Calculated properties

ordered Ge$_{2.5}$Si$_{0.5}$N$_4$ (space group Pm) by PBE (remark: doubtful) -> energy of formation -0.15 eV per atom
CoCuGeSi (space group Pmc21), +1.2% uniaxial strain along [010] by PET-OMat-S (machine-learned potential) -> volume 13.4 Å³ per atom
ordered Ge$_{0.5}$Si$_{0.5}$C (space group P$\bar{6}$m2), -0.5% uniaxial strain along [0001] by vdW-DF-cx -> hole mass (harmonic mean over directions) 0.475 m_e
trigonal selenium (space group P3$_2$21), -1.5% uniaxial strain along [1-100] by PET-OMAD-S+D3(BJ) (machine-learned potential) (remark: without LO-TO splitting) -> top optical phonon 259 cm⁻¹ [observed: unstrained Se (P3221): highest zone-centre phonon = 237 cm⁻¹ (Raman-active A1 mode)]
PtNiCu (space group P3m1) by PBE -> density of states within about 0.2 eV of the Fermi level 1.215 states/eV per atom, mean Fermi velocity 3.052 10⁵ m/s, spin polarisation near the Fermi level -63.46 %, largest spin moment on one atom 0.548 μB
Ag$_2$CuAl (space group P3m1), +1.6% uniaxial strain along [11-20] by PBEsol -> density of states within about 0.2 eV of the Fermi level 0.210 states/eV per atom, energy relative to the unstrained cell 1.389 meV/atom, uniaxial stress, positive in tension 1.558 GPa
vacancy-ordered double perovskite cesium tellurium chloride, -2.4% uniaxial strain along [110] by LDA (remark: doubtful) -> mean electron mass 0.67 electron masses
W3MoSe8 (space group Pmm2), +0.75% biaxial strain in the (010) plane by PBE+D3(BJ) -> longest distance from Se to its first shell of neighbours 2.539 Å, strain normal to the (010) plane -0.287 %
lead chloride (PbCl$_2$) (space group Cmce) by GW (G₀W₀@PBE) -> computed band gap 4.47 eV [observed: PbCl2 (orthorhombic, Pnma): band gap = 4.88 eV (298 K)]
ZrHf$_2$S$_4$Se$_2$ (space group P3m1) by PET-MAD-S 1.6+D3(BJ) (machine-learned potential) -> volume 23.3 Å³ per atom
GeSiAs2O (space group Cc) by PBEsol -> volume 20.4 Å³ per atom
ordered Cd$_{0.5}$Hg$_{0.5}$S$_{0.5}$Se$_{0.5}$ (space group P3m1), +1% biaxial strain in the (0001) plane by MACE-MPA-0 (machine-learned potential) (remark: without LO-TO splitting) -> top optical phonon 219 cm⁻¹
tetragonal tungsten disilicide (space group I4/mmm), -2.4% biaxial strain in the (001) plane by PBE -> volume 13.2 Å³ per atom [observed: unstrained WSi2 (I4/mmm): volume = 13.48 Å³/atom (diffraction)]
Pb$_2$SbNbO$_6$ (space group Amm2), +2.4% biaxial strain in the (001) plane, other dimensions held by HSE06@PBE -> computed band gap 1.50 eV
FeCo3Ni (space group R3m) by MEAM (force field) -> elastic constant C44 70.38 GPa, Poisson's ratio (Hill average) 0.321, longitudinal speed of sound in a polycrystal 5.946 km/s, transverse speed of sound in a polycrystal 3.054 km/s, elastic Debye temperature 455.2 K
ordered In$_{0.125}$Ga$_{0.625}$Sc$_{0.25}$N (space group P$\bar{4}$2m), +1% uniaxial strain along [001] by GFN1-xTB (tight binding) -> volume 12.0 Å³ per atom
Co (space group Fm-3m) by r²SCAN -> density of states within about 0.2 eV of the Fermi level 0.647 states/eV per atom, mean Fermi velocity 5.379 10⁵ m/s, spin polarisation near the Fermi level -61.16 %, largest spin moment on one atom 1.894 μB [observed: Co (cubic close-packed (fcc), nanocrystalline, Fm-3m): ordered moment = 1.8 μB (film, 21.6 nm, for Co, 300 K, SQUID magnetometry)]
ordered W$_{0.5}$Mo$_{0.5}$Se$_2$ (space group P$\bar{6}$m2), -2% biaxial strain in the (0001) plane by GFN1-xTB (tight binding) (remark: doubtful: it relaxed to a cell whose proportions differ from the given one's by over 8%) -> energy relative to the unstrained cell 8.807 meV/atom, mean in-plane stress, positive in tension -3.766 GPa
SbFeSe$_3$ (space group R3), -0.8% uniaxial strain along [11-20] by PBEsol -> mean transverse strain 0.332 %
MgAl3B8 (space group Pmmm), +1.2% biaxial strain in the (001) plane by PBEsol -> density of states within about 0.4 eV of the Fermi level 0.109 states/eV per atom, energy relative to the unstrained cell 3.703 meV/atom, mean in-plane stress, positive in tension 5.612 GPa
Sn2GeC (space group P-4m2), at 2 GPa by PBE -> change in volume -2.689 %
Mo$_6$PtAl (space group Pm$\bar{3}$), -1.6% biaxial strain in the (110) plane by PBEsol -> density 11.17 g/cm³, mean distance to the nearest neighbour 2.495 Å, shortest distance from Al to its first shell of neighbours 2.720 Å, longest distance from Al to its first shell of neighbours 2.779 Å, strain normal to the (110) plane 1.418 %
ordered Sc$_{0.25}$Al$_{0.25}$Ga$_{0.5}$N (space group R3m), +1.6% biaxial strain in the (0001) plane, other dimensions held by PBE -> energy relative to the unstrained cell 8.221 meV/atom, mean in-plane stress, positive in tension 8.273 GPa
HfTi$_4$C$_2$N$_3$ (space group R3m), -0.5% biaxial strain in the (0001) plane by PBEsol -> density of states within about 0.2 eV of the Fermi level 0.281 states/eV per atom, energy relative to the unstrained cell 0.976 meV/atom, mean in-plane stress, positive in tension -3.004 GPa
bismoclite (bismuth oxychloride), +1% uniaxial strain along [001] by PBE+D3(BJ) -> lattice constant a 3.901 Å, lattice constant c 7.401 Å, density 7.681 g/cm³, mean distance to the nearest neighbour 2.575 Å, shortest distance from O to its first shell of neighbours 2.331 Å, longest distance from O to its first shell of neighbours 2.331 Å [observed: unstrained BiOCl (bismoclite, P4/nmm): density = 7.72 g/cm³; unstrained BiOCl (tetragonal, P4/nmm): a = 3.898, c = 7.395 Å]
AgAu$_2$Ga (space group F$\bar{4}$3m) by RPBE -> volume 18.6 Å³ per atom
WMo3S3Te5 (space group Pm), at 2 GPa by PBE0@PBE -> computed smallest direct gap 2.103 eV
ZrTa$_3$Nb$_4$N$_8$ (space group P3m1) by PET-OMAD-S (machine-learned potential) -> volume 10.6 Å³ per atom
TiTaNbN$_3$ (space group Imm2), +1% uniaxial strain along [010], other dimensions held by PBE -> computed band gap 0.00 eV
Ru3Pt (space group Pm-3m) by PBEsol -> bulk modulus 336 GPa
FeCo4Ni3 (space group P-4m2) by PBE -> spin polarisation near the Fermi level -69.81 %, largest spin moment on one atom 2.684 μB
Janus SnSSe by optB88-vdW -> computed band gap 0.58 eV [observed: SnSSe (alloy, P-3m1): band gap = 1.59 eV (nanostructure, diffuse reflectance)]